Computed values

crystal  space group  system  functional  remark  result  experiment
CsCuO2  Cmcm  -  GGA-PBEsol  -  formation enthalpy -1.1 eV/atom  -
GaSbSe2Te  -  2D form, in-plane εxx = εyy = +4.5%  DFT-LDA  doubtful  E_vac − E_VBM 5.7 eV  -
Si3C2Ge  P3m1  -  WC  -  electronic density of states near the Fermi level (within about 0.2 eV) 0.197 states/eV per atom  -
Pb4SSe3  I4/mmm  -  PET-OMAD-S (machine-learned potential)  -  volume 28 Å³/atom  -
LiAg3  I4/mmm  +1.5% (001) biaxial strain, out-of-plane dimension fixed  SCAN  -  electronic density of states near the Fermi level (within about 0.2 eV) 0.283 states/eV per atom; mean magnitude of the group velocity on the Fermi surface 11.14 10⁵ m/s  -
Ni2AgSn  Fm-3m  under biaxial strain of +0.8% in the (111) plane  optB88-vdW  -  theoretical electronic band gap 0.0 eV  -
titanium aluminide  P4/nmm  under uniaxial strain of -1.5% in the [100] direction  GGA-PBEsol  -  volume 16 Å³/atom  -
PdAg2ZnAl4  Amm2  -  GGA-PBEsol  -  electronic density of states near the Fermi level (within about 0.2 eV) 0.238 states/eV per atom  -
NaNbO3  Pna21  -  CHGNet 0.3.0 (machine-learned potential)  -  energy difference ΔE with respect to the Pm-3m phase -24.10 meV/atom  -
magnesium metasilicate  Cm  -  PBE+D3(BJ)  doubtful: it includes the strain energy of another functional's geometry  formation enthalpy -2.5 eV/atom  MgSiO3 (enstatite, Pbca): formation enthalpy -1547.8 kJ/mol (298 K)
VRuO4  Cmmm  -  vdW-DF-cx  -  volume 10 Å³/atom  -
Pb3S2Se  P31m  -  GGA-PBE  -  theoretical Eg (direct) 1.168 eV  -
titanium orthosilicate  Cmmm  -  GGA-PBE  -  volume 9 Å³/atom  -
BaSrTi2O6  Cm  +3% biaxial strain in the (001) plane  r²SCAN  -  static relative permittivity 43  unstrained Ba0.5Sr0.5TiO3 (alloy, Pm-3m): static permittivity 1164 (ceramic, 298 K)
SiGe  I-4m2  -  r²SCAN  doubtful: it includes the strain energy of another functional's geometry  formation enthalpy 0.4 eV/atom  -
SiO2  C2221  -  GGA-PBE  -  volume 16 Å³/atom  volume 15.08 Å³/atom (diffraction)
Ga2SbAs  P3m1  ordered P3m1 structure with 12% unlike-atom pairs  HSE  doubtful: it includes the strain energy of another functional's geometry  configurational energy relative to the ordered P3m1 structure containing 25% unlike pairs -1.263 meV/atom  -
FeCoNi2B2  Fmm2  -  MS2  -  electronic density of states near the Fermi level (within about 0.2 eV) 0.534 states/eV per atom; degree of spin polarisation around EF -40.00 %; largest atomic spin magnetic moment 2.367 Bohr magnetons  -
GaAl3N4  Pm  -  r²SCAN  -  volume 11 Å³/atom  -
CdSSe4  Pmn21  -0.8% uniaxial strain along [100]  PBE+D3(BJ)  -  conduction-band effective mass 0.87 m0  -
Bi4S3Te3  -  2D form, in-plane εxx = εyy = +1.6%  GGA-PBEsol  -  CBM depth below vacuum 5.2 eV  -
KSnSb  P6_3mc  -  GGA-PBEsol  without LO-TO splitting  highest phonon wavenumber at q = 0 (without LO–TO splitting) 175 1/cm  -
PtPdSi2  Pmn21  -  PW91  -  theoretical electronic band gap 0.0 eV  -
EuPd2Sn2  P4/nmm  under biaxial strain of +0.75% in the (100) plane  GGA-PBEsol  -  lattice constant c 10.77 Å; ρ 9.042 g/cm^3; mean nearest-neighbor separation 2.791 Å; d_min(Eu–first shell) 3.452 Å; distance from Eu to its farthest first-shell neighbor 3.583 Å; lattice strain Δd/d0 of the (100) planes -0.941 %  unstrained EuPd2Sn2 (P4/nmm): a = 4.624, c = 10.458 Å (single crystal, single-crystal X-ray diffraction)